Crystal  Symmetry  System  Method  Remark  Result  lab value
GaCuSSe  #9  -  DFT-PBEsol  -  unit cell dimension a 7.706 angstrom; b 7.707 angstrom; lattice parameter c 6.623 angstrom; crystallographic density D$_{x}$ 5.051 g cm⁻³; average distance from each atom to its closest neighbor 2.311 angstrom; angle β between the conventional lattice vectors a and c 125.2 deg  -
Cu$_{3}$Co (001)  #15  t$_{film}$ = 3.5 Å  DFT-PBE  -  total magnetic moment per atom 0.5 μB/atom  -
TiIrO4  Cmmm  (100) surface, 9.6 Å film  rev-vdW-DF2+U  -  vacuum work function 6.1 eV  -
rhombohedral BiAlO3  R3c  (11-20) surface, 10.8 Å film  HSE06@PBE  -  calculated smallest direct gap 3.643 eV  -
MoW$_{2}$S$_{4}$Se$_{2}$  #156  neutral point defect Mo$_{\mathrm{W}}$ (site 1 of 2), 36-site supercell, all Δμ = 0 relative to the elemental phases  r2SCAN+rVV10  doubtful: it includes the strain energy of another functional's geometry  defect formation enthalpy ΔH$_{f}$ -0.4 eV  -
MnTe$_{2}$  #227  -  DFT-PBE  -  unit cell dimension a 10.92 angstrom; crystallographic density D$_{x}$ 6.329 g cm⁻³; average distance from each atom to its closest neighbor 2.691 angstrom; shortest interatomic distance 2.691 angstrom  MnTe2 (Pa-3): density = 6.15 g/cm³ (from lattice constant)
Ga2Al2GeO8  C2/m  (001) surface, 22.9 Å film  DFT-PBEsol  -  E$_{vac}$ − E$_{CBM}$ 5.3 eV  -
α-quartz SiO2  P3221  (0001) surface, 12.7 Å film  PBE+D3(BJ)  -  E$_{vac}$ − E$_{VBM}$ 8.1 eV  SiO2 (amorphous): ionisation energy = 9.4 eV
Bi$_{4}$SeS$_{4}$Te  #8  -  PBE+D3(BJ)  -  orientationally averaged effective hole mass (harmonic average) 0.233 m_0; enthalpy of mixing ΔH$_{mix}$ from the C2/m end members Bi$_{4}$Se$_{5}$Te and Bi$_{4}$S$_{5}$Te 3.578 meV/atom  -
Hg$_{2}$PBr (11-20)  #160  t$_{film}$ = 4.3 Å  DFT (LDA)  -  E$_{vac}$ − E$_{VBM}$ 5.8 eV  -
diamond-cubic Ge (001)  #227  slab thickness 7.1 Å, H-passivated  DFT-PBE  -  E$_{vac}$ − E$_{CBM}$ 3.4 eV  -
Li3Bi  P63/mmc  (10-10) surface, 8.3 Å film  DFT-HSE06  -  E$_{vac}$ − E$_{VBM}$ 3.8 eV  Li3Bi (Fm-3m): ionisation energy = 3.6 eV (photoemissive threshold)
Co$_{3}$Mn  #123  -  PET-OMat-S (machine-learned potential)  -  E$_{form}$ 0.0 eV per atom  -
GeSb2SeTe3  R3m  sheet, 1 layer  DFT-HSE06  doubtful: the step to a band edge, which was taken from another method's bands, may not hold here  E$_{vac}$ − E$_{VBM}$ 5.4 eV  -
NiTi  #123  -  DFT-PBE  -  average volume per atom 14 Å³/atom  NiTi (P21/m): volume = 13.69 Å³/atom (diffraction)
Al$_{4}$P$_{2}$AsSb  #160  -  DFT-r2SCAN  -  unit cell dimension a 4.026 angstrom; lattice parameter c 39.60 angstrom  -
In2GaAlO6  Cm  -  DFT-PBEsol  -  crystallographic density D$_{x}$ 5.789 g cm⁻³; average distance from each atom to its closest neighbor 1.873 angstrom; unit cell dimension a 12.93 angstrom; b 3.202 angstrom; lattice parameter c 5.972 angstrom; angle β between the conventional lattice vectors a and c 101.4 deg  -
Ti$_{2}$ZrHfO$_{8}$ (100)  #119  t$_{film}$ = 6.8 Å  DFT-PBE  -  surface formation energy 0.7 J/m²  -
LiAlO2  P3m1  -  r2SCAN0  -  calculated width of the largest electronic gap close to E$_{F}$ 4.895 eV; calculated highest occupied to lowest unoccupied eigenvalue gap 4.895 eV  -
MgGeN2  R3m  -  DFT-r2SCAN  -  unit cell dimension a 3.199 angstrom; lattice parameter c 16.15 angstrom  -
BaCd$_{2}$SbBi  #156  -  SevenNet-l3i5 (machine-learned potential)  -  average volume per atom 35 Å³/atom  -
GeHfO4  P63mc  Ga substituting for Ge, 1 in 6  DFT-PBE  -  unit cell dimension a 6.046 angstrom; lattice parameter c 9.857 angstrom; ⟨d$_{NN}$⟩ (dopant site, 4-fold coordination) 1.836 angstrom; atomic volume change ΔΩ/Ω$_{0}$ 1.278 %  -
Mn  #225  neutral point defect C$_{\mathrm{i}}$, 27-site supercell, all Δμ = 0 relative to the elemental phases  SevenNet-l3i5 (machine-learned potential)  -  defect formation enthalpy ΔH$_{f}$ 0.2 eV  -
ScInO$_{3}$ (100)  #12  t$_{film}$ = 11.5 Å  DFT-HSE06  -  calculated smallest direct gap 3.732 eV  -
Ga$_{4}$P$_{2}$AsSb (11-20)  #160  t$_{film}$ = 8.0 Å  DFT-PBEsol  -  surface formation energy 0.6 J/m²  -
CuPt-ordered Ga$_{2}$PAs (11-20)  -  t$_{film}$ = 7.8 Å  DFT-PBE  -  E$_{vac}$ − E$_{VBM}$ 5.2 eV  -
CaLiH$_{3}$  #221  -  DFT-PBEsol  -  orientationally averaged effective hole mass (harmonic average) 0.252 m_0; maximum zone-centre phonon frequency ω$_{max}$ of the modelled cell 1380 cm-1  -
InScN$_{2}$  #38  neutral point defect Sc$_{\mathrm{In}}$ (site 2 of 3), 24-site supercell, all Δμ = 0 relative to the elemental phases  DFT-PBE  -  defect formation enthalpy ΔH$_{f}$ -4.6 eV  -
ZrTa  Cmmm  (010) surface, 11.9 Å film  r2SCAN+D3(BJ)-ATM+SOC  -  D(E$_{F}$) 1.400 states/eV per atom  -
HfSiO$_{4}$ (010)  #65  t$_{film}$ = 9.8 Å  DFT (LDA)  -  E$_{vac}$ − E$_{CBM}$ 6.2 eV  -
rock-salt HfN  Fm-3m  -  DFT-PBE  -  bulk modulus B 265 GPa  bulk modulus = 306 GPa (rock salt, from single-crystal elastic constants)
GaInS$_{3}$ (010)  #8  t$_{film}$ = 7.6 Å  r2SCAN+D3(BJ)  -  E$_{vac}$ − E$_{CBM}$ 4.5 eV  -